Computed values

PBEsol gives Na3In2F5 [I4/mmm] a theoretical E_gap of 1.64 eV.
HSE03 gives Rb2ZrF6 [P-3m1] a theoretical E_gap of 8.71 eV.
PBEsol predicts that LaLi2 [P6/mmm] has a theoretical E_gap of 0.00 eV.
vdW-DF-cx predicts that SnGeSi5C5 [Cm] (+2% biaxial strain in the (001) plane) has a theoretical E_gap of 0.00 eV.
GFN1-xTB (tight binding) predicts that SiC [Pmm2] (+2.4% biaxial strain in the (010) plane, other dimensions held) has a theoretical E_gap of 0.00 eV. In experiments on unstrained SiC (4H, P63mc), the band gap is 3.23 eV (300 K).
revTPSS predicts that β-SrSi2 (biaxial ε_∥ = +0.75%, (001) plane) has a theoretical E_gap of 0.00 eV. Experiment gives unstrained SrSi2 (P4132) a band gap of 0.04 eV (infrared optical conductivity).
PBEsol+D3 predicts that ordered Ca0.5Sr0.5O2 [I422] (in the BaSrO4 lattice) has a theoretical E_gap of 2.13 eV.
PBE predicts that GeSi5 [C2/m] (uniaxial strain ∥ [010]: -3%) (remark: doubtful: so small a gap may close between the k-points) has a theoretical E_gap of 0.02 eV.
GW (G0W0 from PBE) gives AlBNAs [P3m1] a theoretical E_gap of 1.28 eV.
SCAN predicts that GeSe [Fm-3m] (in the SnSe lattice) has a theoretical E_gap of 0.55 eV. Experimentally, unstrained GeSe (Pnma) has a band gap of 1.2 eV (optical).
GW (G0W0 from LDA) gives cinnabar HgTe a theoretical E_gap of 0.63 eV. Experimentally, HgTe (F-43m) has a band gap of 0 eV (a semimetal, at an unstated temperature).
RPBE predicts that karelianite (V2O3) has a theoretical E_gap of 0.00 eV. Experiment gives V2O3 (monoclinic, C2/c) an optical gap of 0.66 eV (low-temperature insulating phase).
HSE06@PBE gives monoclinic HfO2 [P21/c] a theoretical E_gap of 5.89 eV. In experiments on it, the band gap is 5.7 eV (monoclinic).
r2SCAN predicts that CaZrO3 [P4mm] has a theoretical E_gap of 4.03 eV.
rVV10 gives ZnCl2 [R-3m] a theoretical E_gap of 3.71 eV.
HSE06@PBE gives InGaBN3 [Cm] a theoretical E_gap of 2.42 eV.
PBE0@PBE gives CdSnO2 [P4mm] (at 1 gigapascals) a theoretical E_gap of 1.58 eV.
HSE06 gives cubic Ag2O [Pn-3m] a theoretical E_gap of 1.24 eV. Experiment gives it a band gap of 1.4 eV.
PBE+D3(BJ) predicts that α-SnO [P4/nmm] (+1% biaxial strain in the (001) plane) (remark: doubtful: the gap is so narrow that the bands may be crossed or inverted) has a theoretical E_gap of 0.13 eV. Experiment gives unstrained SnO (P4/nmm) a band gap of 0.7 eV (indirect, approximate).
PBEsol gives SrMgSe2 [R-3m] a theoretical E_gap of 2.15 eV.
PBE gives SbTe4 [P4/mcc] (biaxial ε_∥ = -0.75%, (001) plane) a theoretical E_gap of 0.00 eV.
r2SCAN predicts that HfMnB [P-62m] has a theoretical E_gap of 0.00 eV.
PBE predicts that Sr2SiN2Cl2 [C2/m] has a theoretical E_gap of 2.65 eV.
PW91 gives NiAs-type MoN [P63/mmc] a theoretical E_gap of 0.00 eV. Measurements on MoN (P63mc) find a band gap of 0 eV (a metal, no gap).
HSEsol predicts that LuTaO4 [Pnc2] has a theoretical E_gap of 5.27 eV.
PBEsol gives RuCo3 [R-3m] (biaxial ε_∥ = -2%, (0001) plane) a theoretical E_gap of 0.00 eV.
revPBE predicts that rock-salt SnTe [Fm-3m] (+2% biaxial strain in the (110) plane) (remark: doubtful: so small a gap may close between the k-points) has a theoretical E_gap of 0.05 eV. When unstrained SnTe (Fm-3m) is measured, the band gap is 0.3 eV (0 K).
PBE gives Pb3ZrTi2O9 [Pmm2] a theoretical E_gap of 2.22 eV.
PBEsol gives PdAu2In3 [R3m] a theoretical E_gap of 0.00 eV.
PBEsol predicts that Mg2Cd3Sn3O8 [C2] has a theoretical E_gap of 0.80 eV.
PBEsol predicts that V2AsPO8 [I-4] has a theoretical E_gap of 0.70 eV.
r2SCAN predicts that ZrGeSi2O8 [C2/m] has a theoretical E_gap of 3.61 eV.